Computed values

Crystal  Symmetry  Case  Functional  Remark  Average volume per atom [Å^3/atom]  experiment
cubic TiGe (titanium germanide)  F-43m, cubic  -  MACE-MPA-0 (machine-learned potential)  -  25.8  -
Ge11C  P3m1  -  DFT-r2SCAN  -  21.1  -
VMn2Si  Fm-3m  -  BLYP  -  11.8  -
PbZr3O4H6  Fm-3m  at 12 GPa  DFT-PBEsol  -  9.9  -
W2Se3Te  P3m1  -  PBE+D3(BJ)  -  20.8  -
Mn2GaAl2Ge  P4mm  -0.8% biaxial strain in the (001) plane  DFT-PBE  -  14.9  -
MnCo2Pd  P4mm  -  DFT (LDA)  doubtful: it relaxed to a cell whose proportions differ from the given one's by over 8%  11.1  -
InSbSe2Te  R3m  -  PBE+D3(BJ)  -  27.2  -
hexagonal La<sub>4</sub>As<sub>2</sub>O<sub>3</sub>  P-6m2, hexagonal  -  DFT-PBE  -  23.0  -
Sn2SeTe3  P3m1  -  PBE+D3(BJ)  -  29.4  -
NaCl-type BaS  -  +1% uniaxial strain along [110]  DFT-PBEsol  -  32.1  unstrained BaS (Fm-3m): volume = 32.58 Å³/atom (diffraction)
trigonal Ge<sub>2</sub>Si  P3m1, trigonal  +4.5% biaxial strain in the (0001) plane  SevenNet-l3i5 (machine-learned potential)  -  23.8  -
triclinic CaCuV<sub>4</sub>O<sub>12</sub> (calcium copper vanadium oxide)  P-1, triclinic  +0.75% biaxial strain in the (001) plane  PET-OMat-S (machine-learned potential)  -  14.3  -
InAgRb<sub>2</sub>Cl<sub>6</sub> double perovskite  -  -1.5% biaxial strain in the (001) plane  PET-OMat-S+D3(BJ) (machine-learned potential)  -  27.6  -
trigonal ordered Cd<sub>0.5</sub>Zn<sub>0.5</sub>S  P3m1, trigonal  -2% biaxial strain in the (11-20) plane  PET-OMAD-S (machine-learned potential)  -  21.5  -
tetragonal SrEu<sub>2</sub>BiSb<sub>4</sub> (strontium europium bismuth antimonide)  I4/mcm, tetragonal  -  PBE+U  -  32.5  -
trigonal ordered Ga<sub>0.5</sub>Al<sub>0.5</sub>As  P3m1, trigonal  P3m1 order with 50% unlike pairs  GFN1-xTB (tight binding)  -  22.8  -
cubic Li<sub>7</sub>AgO<sub>4</sub> (lithium silver oxide)  P-43m, cubic  -  rSCAN  -  9.4  -
trigonal AlInPSb  P3m1, trigonal  +2.25% biaxial strain in the (11-20) plane  PET-OMAD-S (machine-learned potential)  -  27.9  -
alpha-PtO<sub>2</sub>  P6<sub>3</sub>mc, hexagonal  -3% uniaxial strain along [1-100]  PET-OMat-S+D3(BJ) (machine-learned potential)  -  11.8  -
InGaAl₂N₄  P3m1, no. 156  uniaxially strained by +1% along [0001]  PET-MAD-S 1.6 (machine-learned potential)  -  11.9  -
tetragonal Hf<sub>2</sub>Si<sub>2</sub>SeS  P4mm, tetragonal  +0.5% uniaxial strain along [001]  rev-vdW-DF2  -  17.4  -
orthorhombic CrFe<sub>2</sub>CGe  Cmcm, orthorhombic  -  DFT-PBE  -  10.8  -
cubic Ni<sub>20</sub>B<sub>6</sub>Sn<sub>3</sub>  Fm-3m, cubic  +3% uniaxial strain along [111]  DFT-PBEsol  doubtful  10.3  unstrained Ni20B6Sn3 (Fm-3m): volume = 10.26 Å³/atom (diffraction)